DFT results

crystal & symmetry & case & measured & functional & remark & result \\
\hline
Ra2MoO5 & P1 & - & - & HSE06 & - & ΔH$_{f}$ -2.47 eV atom⁻¹ \\
Ga$_{9}$Rh$_{3}$La$_{2}$ & C2/c & - & - & r2SCAN & - & volume 17.5 Å³ per atom \\
KGe$_{2}$V$_{3}$O$_{9}$ & P6$_{3}$/mmc & - & - & r²SCAN+U & - & density ρ 3.90 g/cm3; E$_{compound}$ − E$_{competing}$ phases -12 meV atom⁻¹ \\
ZnMgSi$_{2}$Sb$_{4}$ & I-4 & - & - & r2SCAN & - & volume 28.8 Å³ per atom \\
AlAg$_{2}$Sr$_{2}$ (100) surface & Fdd2 & - & - & PBEsol & - & specific surface energy 0.72 J m⁻² \\
Nb3CP & Cmcm & (130) surface & - & the study of adsorption in BEEF-vdW (on RPBE's structures) & - & BEEF-vdW error estimate for E$_{ads}$(H) 0.07 eV \\
InNi$_{6}$Te$_{2}$ & I-4m2 & - & - & r²SCAN+rVV10 & - & density ρ 8.49 g/cm3; E$_{compound}$ − E$_{competing}$ phases 97 meV atom⁻¹; crystal binding energy relative to isolated atoms 4.18 eV atom⁻¹; electronic DOS g(E$_{F}$) 0.51 per eV per atom \\
BiMg$_{2}$O$_{6}$P & Cmcm & - & BiMg2O6P (Pnma): volume = 12.25 Å³/atom (diffraction) & r2SCAN & - & volume 12.3 Å³ per atom \\
HfCl$_{4}$ & P2/c & - & density = 3.9 g/cm³, cohesive energy = 4.33 eV per atom (heats of formation) & r2SCAN & - & density ρ 3.65 g/cm3; E$_{compound}$ − E$_{competing}$ phases -514 meV atom⁻¹; crystal binding energy relative to isolated atoms 4.42 eV atom⁻¹ \\
L12 InPt$_{3}$ (110) surface & Pm-3m & - & - & r2SCAN & - & electron work function 4.71 eV \\
Ag(C$_{4}$H$_{6}$N$_{2}$S)(NO$_{3}$) & P-1 & - & - & HSE06 & - & calculated minimum direct band gap 4.19 eV; calculated band gap with SOC 4.14 eV \\
Al$_{2}$CaO$_{4}$ & P2$_{1}$ & - & - & r2SCAN & - & calculated E$_{gap}$ 4.98 eV \\
orthorhombic perovskite LuNdO$_{3}$ & - & - & - & HSE06 & without spin-orbit coupling & N$_{v}$*K* (electrons, HSE06) 0.9; m$_{e}$* (HSE06, lightest direction) 0.45 m₀; m$_{e}$* (HSE06, heaviest direction) 0.62 m₀; smallest HSE06-calculated vertical energy difference between the electron band and the next band near the CB edge 0.55 eV; assured electron Fermi-surface complexity factor N$_{v}$*K* at the HSE06 level 0.9; assured electron density-of-states effective mass (HSE06) 0.49 m₀ \\
Co$_{3}$H & P6$_{3}$/mmc & - & - & r2SCAN & - & elongation of the crystal's equilibrium form 1; degree of flatness of the equilibrium particle shape 1.43; percentage area of the main crystallographic form in the equilibrium habit 35.6 %; average surface energy of the equilibrium crystal shape 1.92 J m⁻²; formation energy E$_{f}$ of 5 nm NPs 0.182 eV atom⁻¹; degree of sphericity of the equilibrium crystal habit 0.91 \\
Y$_{2}$TeSe & R3m & - & - & r2SCAN & - & volume 27.0 Å³ per atom \\
Cu$_{4}$MgY & F-43m & - & - & r2SCAN & - & ΔH$_{f}$ -0.23 eV atom⁻¹ \\
Ti$_{2}$HfN$_{2}$ & R-3m & - & - & r2SCAN & - & average surface energy of the equilibrium crystal shape 1.81 J m⁻²; percentage area of the main crystallographic form in the equilibrium habit 94 %; degree of flatness of the equilibrium particle shape 1; elongation of the crystal's equilibrium form 1.12; degree of sphericity of the equilibrium crystal habit 0.82; formation energy E$_{f}$ of 5 nm NPs -1.413 eV atom⁻¹ \\
W$_{2}$ZrO$_{8}$ & P-3m1 & - & W2ZrO8 (P213): band gap = 4.0 eV & r²SCAN+rVV10 & - & calculated E$_{gap}$ 4.01 eV \\
Rb2TaNiSe4 & C2/c & - & - & r²SCAN+rVV10 & - & bulk modulus K 22 GPa \\
ZnCu$_{2}$SiSe$_{2}$S$_{2}$ (101) surface & C2 & - & - & r2SCAN & - & specific surface energy 0.50 J m⁻² \\
ZnP$_{4}$ & P4$_{1}$2$_{1}$2 & - & - & r²SCAN+rVV10, with faces that a learned potential relaxed and DFT didn't & - & 5 nm particle formation energy from slabs optimized with a machine learning potential rather than DFT -0.031 eV atom⁻¹ \\
Bi$_{3}$SbSe$_{3}$ & P2$_{1}$/m & - & - & r²SCAN+rVV10 & - & net magnetization 0.00 μB/atom \\
huntite-type TbGa$_{3}$B$_{4}$O$_{12}$ & - & - & - & HSE06 & - & volume 9.6 Å³ per atom \\
Li$_{3}$As & P6$_{3}$/mmc & - & - & HSE06 & - & calculated minimum direct band gap 2.51 eV; calculated band gap with SOC 1.08 eV \\